{"formula": "Mn2SbBr", "sg": "R3m", "xc": "LDA", "near-Fermi-level density of states (DOS, window half-width ≈ 0.2 eV) [states/eV per atom]": 0.497, "mean Fermi speed [10⁵ m/s]": 2.657, "highest spin magnetic moment among all atomic sites [μB]": 3.399}
{"formula": "KZn2Al2", "sg": "I4/mmm", "xc": "PBE+D3(BJ)", "near-Fermi-level density of states (DOS, window half-width ≈ 0.2 eV) [states/eV per atom]": 0.476}
{"formula": "Pt6HgSn", "sg": "R-3m", "xc": "WC", "near-Fermi-level density of states (DOS, window half-width ≈ 0.2 eV) [states/eV per atom]": 0.521}
{"formula": "Ni2Cu3", "sg": "C2/m", "case": "under biaxial strain of +2.4% in the (001) plane, other dimensions fixed", "xc": "r2SCAN", "remark": "doubtful", "near-Fermi-level density of states (DOS, window half-width ≈ 0.2 eV) [states/eV per atom]": 0.753}
{"formula": "In2HfZrSi2", "sg": "P-3m1", "xc": "LDA", "near-Fermi-level density of states (DOS, window half-width ≈ 0.2 eV) [states/eV per atom]": 0.760}
{"formula": "Fe3Co3Ni2", "sg": "Pmmm", "xc": "PBEsol", "near-Fermi-level density of states (DOS, window half-width ≈ 0.2 eV) [states/eV per atom]": 0.913, "highest spin magnetic moment among all atomic sites [μB]": 2.626}
{"formula": "Ta", "sg": "Im-3m", "xc": "AM05+SOC", "near-Fermi-level density of states (DOS, window half-width ≈ 0.2 eV) [states/eV per atom]": 1.355, "mean Fermi speed [10⁵ m/s]": 5.935}
{"formula": "Fe2SiO4", "sg": "I-42m", "case": "using the Cu2SiO4 cell parameters", "expt.": "unstrained Fe2SiO4 (Pnma): ordered moment 4.41 μB (single crystal, for Fe, single-crystal neutron diffraction)", "xc": "PBE", "near-Fermi-level density of states (DOS, window half-width ≈ 0.2 eV) [states/eV per atom]": 0.530, "degree of spin polarisation around EF [%]": -93.80, "highest spin magnetic moment among all atomic sites [μB]": 3.669}
{"formula": "PdNi3Ag2Sn2", "sg": "Pm", "case": "under biaxial strain of -0.75% in the (010) plane", "xc": "revPBE", "near-Fermi-level density of states (DOS, window half-width ≈ 0.2 eV) [states/eV per atom]": 0.627, "energy relative to the unstrained structure [meV per atom]": 0.898, "average in-plane stress (σxx + σyy)/2 (tensile > 0) [GPa]": -1.152}
{"formula": "GaAlNAs", "sg": "P3m1", "case": "[0001], [1-100] shear strain component = +4.5%", "xc": "r2SCAN+D4", "near-Fermi-level density of states (DOS, window half-width ≈ 0.2 eV) [states/eV per atom]": 0.122}
{"formula": "TaRu2Al", "sg": "P4/mmm", "case": "+0.75% shear strain between [100] and [001]", "xc": "PBEsol", "near-Fermi-level density of states (DOS, window half-width ≈ 0.2 eV) [states/eV per atom]": 0.227, "mean Fermi speed [10⁵ m/s]": 4.921, "energy relative to the unstrained structure [meV per atom]": 0.303, "shearing stress [GPa]": 0.885}
{"formula": "MoCoSi", "sg": "P-62m", "case": "uniaxially strained by -0.75% along [11-20]", "xc": "r2SCAN", "near-Fermi-level density of states (DOS, window half-width ≈ 0.2 eV) [states/eV per atom]": 0.940}